{"formula": "SnSSe", "sg": "P3m1, trigonal", "case": "2D form, 1 monolayer", "xc": "r²SCAN+rVV10", "theoretical E_gap [eV]": 1.2, "observed": "SnSSe (alloy, P-3m1): band gap = 1.59 eV (nanostructure, diffuse reflectance)"}
{"formula": "Sn2SSe3", "case": "2D form", "xc": "DFT (r2SCAN)", "remark": "doubtful", "valence band maximum below the vacuum level [eV]": 6.3}
{"formula": "FePbGeTaO6", "sg": "F-43m, cubic", "xc": "RPBE", "remark": "doubtful: it includes the strain energy of another functional's geometry", "formation energy [eV per atom]": -1.4}
{"formula": "CdHg3Zn2Te6 (cadmium mercury zinc telluride)", "sg": "P1, triclinic", "case": "neutral mercury on the zinc site (site 2 of 2), relative to the pure elements, supercell of 24 atoms", "xc": "PBEsol+D3", "remark": "doubtful: it includes the strain energy of another functional's geometry", "defect formation enthalpy ΔHf [eV]": 0.2}
{"formula": "AlB2-type niobium diboride", "sg": "P6/mmm, hexagonal", "case": "titanium dopant on a niobium site, 1 out of 8", "xc": "r²SCAN+D3(BJ)-ATM", "substitutional energy [eV]": -1.2}
{"formula": "TiVWN3 (titanium vanadium tungsten nitride)", "sg": "Amm2, orthorhombic", "xc": "DFT-LDA", "remark": "doubtful: it includes the strain energy of another functional's geometry", "formation energy [eV per atom]": -1.7}
{"formula": "In4GaSbAs4", "sg": "Imm2, orthorhombic", "xc": "DFT-LDA", "energy of mixing ΔE_mix (reference states: In4GaSb5 and In4GaAs5, both in space group Imm2) [meV per atom]": 1.920}
{"formula": "Pd4Te5Se3", "sg": "P3m1, trigonal", "xc": "PET-OMAD-S (machine-learned potential)", "formation energy [eV per atom]": -0.3}